Computed values

diamond cubic Sn, -1.2% biaxial strain parallel to (001) by r2SCAN+rVV10 -> volume 34.4 Å³/atom; vs measured: unstrained Sn (Fd-3m): volume = 34.19 Å³/atom (diffraction)
TaMo6 (R-3m), +1% biaxial strain in the (0001) plane by EAM (force field) -> volume 16.1 Å³/atom
monoclinic Ga$_2$S$_3$ by r²SCAN -> volume 22.0 Å³/atom; vs measured: volume = 21.34 Å³/atom (294 K, diffraction)
GaBNP (P3m1) by vdW-DF-cx -> volume 12.0 Å³/atom
Hf$_4$CN$_3$ (Cmmm) by DFT-LDA -> volume 11.3 Å³/atom
Z-phase TaCrN, +0.5% biaxial strain parallel to (100) by r²SCAN -> volume 11.1 Å³/atom
CTe$_2$ (Pa$\bar{3}$) by rVV10 -> volume 35.0 Å³/atom
Sr$_4$ZnCdBi$_4$ (Cm), +1.2% biaxial strain parallel to (001) by r2SCAN+rVV10 -> volume 34.3 Å³/atom